* Cs2PbO3 (space group Cmcm), +1% biaxial strain in the (001) plane: HSE06@PBE calculated band gap 2.9 eV
* CdSeO4 (space group Cmcm, No. 63): r2SCAN calculated band gap 2.7 eV
* As2STe2 (space group R3m, No. 160), at the lattice parameters of Sb2STe2: HSE06@PBE calculated band gap 0.8 eV
* ordered Hf0.5Zr0.5O2 (space group P-4m2, No. 115), +1.5% equibiaxial strain in (001): HSE06@PBE calculated band gap 6.0 eV
* BiSbO4 (space group P-1, No. 2), at 5 GPa: HSEsol calculated band gap 3.4 eV
* MoSTe (space group R3m, No. 160): GW (G0W0@PBE) calculated band gap 0.6 eV
* GaAl5N3P3 (space group P3m1, No. 156): PBEsol calculated band gap 0.0 eV
* Cs2LiGaH4F2 (space group C2/m, No. 12): LDA calculated band gap 2.3 eV
* SrNi2Ge2 (space group I4/mmm, No. 139), [001] axis strained uniaxially by +1%: LDA calculated band gap 0.0 eV; vs experiment: unstrained SrNi2Ge2 (ThCr2Si2 type, I4/mmm): band gap = 0 eV (a metal, no gap)
* tetragonal HfO2, +2% equibiaxial strain in (110): GW (G0W0@PBE) calculated band gap 6.3 eV; vs experiment: unstrained HfO2 (phase not stated): band gap = 5.8 eV (approximate)
* YScIn2N4 (space group Pmmm, No. 47), [001] axis strained uniaxially by +3%: PBE calculated band gap 0.0 eV
* LiAsWO6 (space group Imma, No. 74): r2SCAN calculated band gap 2.9 eV
* K5Sr2Bi3 (space group I4/mmm, No. 139), at the lattice parameters of Rb5Sr2Bi3: HSE06 calculated band gap 0.3 eV
* Sb2GaP2As (space group Cm), on the lattice of In2GaP2As: PBE calculated band gap 0.0 eV
* ordered Ge0.25Si0.75O2 (space group Pmmm, No. 47), at 10 GPa: PBEsol calculated band gap 4.4 eV
* 4H-GeC (space group P63mc, No. 186), initial structure: P63mc: GFN1-xTB (tight binding) calculated band gap 3.0 eV
* ordered Cd0.5Zn0.5S (space group P3m1, No. 156): HSE06@PBE calculated band gap 2.3 eV
* PbCl2, isolated sheet, uniaxial Δa/a_0 = +0.5%, with a the shortest lattice vector: HSE06 calculated band gap 4.0 eV
* MgSb2O6 (space group P42/mnm): TASK calculated band gap 3.0 eV; vs experiment: optical gap = 4.3 eV (powder, optical)
* ScAl3O6 (space group R3, No. 146), -1.5% equibiaxial strain in (0001): rSCAN calculated band gap 5.9 eV
* MnFeNi (space group P3m1, No. 156), uniaxially strained by -2.25% along [0001], zero transverse strain: optB88-vdW calculated band gap 0.0 eV
* hexagonal ZnS: PBE0@PBE calculated band gap 4.0 eV; vs experiment: band gap = 3.91 eV (2H, 2 K, gap at Gamma)
* CoPdBiAs (space group Pmm2, No. 25): PBEsol calculated band gap 0.0 eV
* BIBO (BiB3O6): GW (G0W0@PBE) calculated band gap 5.8 eV; vs experiment: band gap = 4.55 eV (single crystal)
* CsMgF3 (space group Pm-3m, No. 221): PBEsol calculated band gap 6.9 eV
* In2AlP2As (space group Imm2, No. 44), [010] axis strained uniaxially by -1%: PBE calculated band gap 1.1 eV
* 4H-SiC (space group P63mc, No. 186), initial symmetry P63mc, configuration 1: GW (G0W0@PBE) calculated band gap 3.1 eV; vs experiment: band gap = 3.26 eV (4H polytype)
* NbMoN2 (space group Imm2, No. 44), under biaxial strain of +3% in the (001) plane, other dimensions fixed: r2SCAN calculated band gap 0.0 eV
* TiSiO4 (space group Cmmm): HSE06 calculated band gap 2.6 eV
* ordered Hf0.75Zr0.25O2 (space group P-42m, No. 111), uniaxially strained by -3% along [001], zero transverse strain: GLLB-SC calculated band gap 7.2 eV
* HfSnS4 (space group P3m1, No. 156), +1% equibiaxial strain in (0001): GW (G0W0@LDA) calculated band gap 1.9 eV
* K4ZnBiAs (space group R3m): LDA calculated band gap 0.4 eV